Within SCAN, cubic TaPd (Pm-3m) is found to have a volume of 16.3 Å³ per atom.

TaRu (P4/mmm) (-0.5% biaxial strain in the (100) plane) was studied in LDA, where its volume equals 15.2 Å³ per atom. In experiments on unstrained TaRu (P4/mmm), the volume is 15.96 Å³/atom (diffraction).

Within GFN1-xTB (tight binding), rhombohedral Cu6Pb (R-3m) (remark: doubtful: it relaxed to a cell whose proportions differ from the given one's by over 8%) is found to have a volume of 15.9 Å³ per atom.

double perovskite Sr2AlTaO6 (Fm-3m) was studied in SevenNet-l3i5 (machine-learned potential), where its volume equals 12.2 Å³ per atom.

V3WC4 (P4/mmm) was studied in r2SCAN, where its volume equals 9.3 Å³ per atom.

Al2W5 (R-3m) was studied in r2SCAN, where its volume equals 15.6 Å³ per atom.

Within r2SCAN, cubic NbMn2Ga (Fm-3m) (AFM, alternating (001) planes) is found to have a volume of 14.4 Å³ per atom.

rhombohedral CeCuPO (R-3m) was studied in PBEsol, where its volume equals 15.6 Å³ per atom.

rhombohedral W2Co3Ni3 (R32) ((0001)-plane biaxial strain: +1.5%) was studied in EAM (force field), where its volume equals 12.8 Å³ per atom.

Cl (I4/m) was studied in r²SCAN+D3(BJ), where its volume equals 30.1 Å³ per atom. Experiment gives Cl (Cmce) a volume of 27.89 Å³/atom (55 K, diffraction).

tetragonal BaSr2CaMg4Co4Ga8 (I4/mmm) was studied in HSE06, where its volume equals 20.5 Å³ per atom.

DyRu2BP (Cmcm) (-1.5% biaxial strain in the (001) plane) was studied in PBEsol, where its volume equals 14.4 Å³ per atom.

Within PBEsol, trigonal Rh2In2Sn (P-3m1) is found to have a volume of 18.8 Å³ per atom.

Within PET-OMAD-S (machine-learned potential), LiAgInTaTe4 (P222) is found to have a volume of 30.6 Å³ per atom.

Within HSE06, rhombohedral CdZn5S6 (R3) (under uniaxial strain of +3% in the [11-20] direction) is found to have a volume of 21.0 Å³ per atom.

Within r²SCAN+rVV10, orthorhombic CuCoSnSe4 (Imma) is found to have a volume of 20.6 Å³ per atom.

Within PBEsol, Mn2Pd3Al (P4mm) is found to have a volume of 14.3 Å³ per atom.

Within MACE-MPA-0 (machine-learned potential), tetragonal Na5CuN2 (I4/mmm) is found to have a volume of 23.5 Å³ per atom.

Within PET-OMat-S (machine-learned potential), NbCo4Ge3 (I4/mmm) is found to have a volume of 12.8 Å³ per atom.

cubic Nb3Ru (Pm-3n) (under uniaxial strain of +0.5% in the [111] direction) was studied in PBEsol, where its volume equals 16.6 Å³ per atom.

Within PET-OMAD-S (machine-learned potential), A15 Ti3Pt is found to have a volume of 15.4 Å³ per atom. Measurements on it find a volume of 15.91 Å³/atom (diffraction).

Within PBEsol, Mg2Gd3In (Cmmm) is found to have a volume of 26.7 Å³ per atom.

Within r2SCAN, Hf3AuN (Pm-3m) (+2% biaxial strain in the (110) plane) is found to have a volume of 17.2 Å³ per atom.

Within r2SCAN, orthorhombic ScInGa2S6 (Imm2) is found to have a volume of 21.5 Å³ per atom.